DFT results

When ScCuAlSn (Pmmm) is calculated with r²SCAN, the electronic density of states near the Fermi level (within about 0.2 eV) is 0.300 states/eV per atom, the average v$_F$ is 7.809 10⁵ m/s, the VRH shear modulus G is 58.87 GPa, the Hill-averaged Young's modulus is 145.5 GPa, the polycrystalline Poisson's ratio ν (Hill average) is 0.236 and the polycrystalline P-wave velocity is 5.356 km s⁻¹. When Co$_4$Ni$_3$ (I4/mmm) is calculated with r²SCAN, the electronic density of states near the Fermi level (within about 0.2 eV) is 0.869 states/eV per atom, the spin polarization around the Fermi energy is -66.98 % and the largest on-site spin moment is 1.892 Bohr magnetons. When Pb$_2$FeTaO$_6$ (P4/mmm) is calculated with MS2 (remark: not the ground state; doubtful: the run may have ended in a false, metastable or unconverged electronic or spin state), the electronic density of states near the Fermi level (within about 0.2 eV) is 0.126 states/eV per atom, the spin polarization around the Fermi energy is -84.73 % and the largest on-site spin moment is 0.846 Bohr magnetons. In experiments on Pb2FeTaO6 (alloy, R3m), the ordered moment is 3.08 μB (for Fe, 10 K, neutron powder diffraction). We ran r²SCAN on NbRuCoPt (Pmmm) ((001)-plane biaxial strain: +3%) and found that its electronic density of states near the Fermi level (within about 0.2 eV) is 0.762 states/eV per atom, its average v$_F$ is 3.461 10⁵ m/s, its strain-induced change in total energy is 34.58 meV per atom and its average in-plane stress (tensile positive) is 12.50 GPa. We ran HSE on Cr$_4$Co$_2$CAs (P$\bar{3}$m1) and found that its electronic density of states near the Fermi level (within about 0.2 eV) is 0.617 states/eV per atom. We ran HSE on WIr$_7$ (Fm$\bar{3}$m) and found that its electronic density of states near the Fermi level (within about 0.2 eV) is 0.472 states/eV per atom. We ran r2SCAN+rVV10 on TiOCl (Pmmn) (-1.5% strain applied along the [010] axis) (remark: doubtful: the average over energy may be far from the value at the Fermi level itself, and can even change the other way) and found that its electronic density of states near the Fermi level (within about 0.2 eV) is 0.504 states/eV per atom. We ran r²SCAN on Y$_2$ZnSi (P4/mmm) (remark: doubtful) and found that its electronic density of states near the Fermi level (within about 0.2 eV) is 0.420 states/eV per atom.